DFT results

| Formula | Symmetry | Method | Remark | Computed band gap by G0W0 [eV] | lab value |
|---|---|---|---|---|---|
| B2Na2O10TeY2 | No. 14 | G0W0@r2SCAN | - | 6.23 | - |
| B6Ba6O18SrZr | No. 148 | G0W0@r2SCAN | - | 7.06 | - |
| As2Na2Si | No. 72 | G0W0@r2SCAN | - | 1.71 | - |
| Mg3TeO6 | R-3 | G0W0@r2SCAN | - | 6.34 | - |
| GeRbSe4Sm | No. 19 | G0W0@r2SCAN | 4f levels left out | 3.16 | band gap 2.2 eV |
| CrVO4-type InO4P | - | G0W0@r2SCAN | - | 5.72 | band gap 3.8 eV |
| Sm2Te3 | No. 62 | G0W0@r2SCAN | 4f levels left out | 0.69 | band gap 0.7 eV |
| Cd2Hg2MgTe5 | No. 119 | G0W0@r2SCAN | - | 1.18 | - |
| CdMg3Te4 | No. 115 | G0W0@r2SCAN | - | 3.39 | CdMg3Te4 (alloy, F-43m): band gap 2.8 eV (film) |
| MgNa2O4Si | No. 7 | G0W0@r2SCAN | - | 7.40 | - |
| O4S3Sc4 | No. 38 | G0W0@r2SCAN | - | 2.95 | - |
| diopside (CaMgSi2O6) | C2/c | G0W0@r2SCAN | - | 8.52 | - |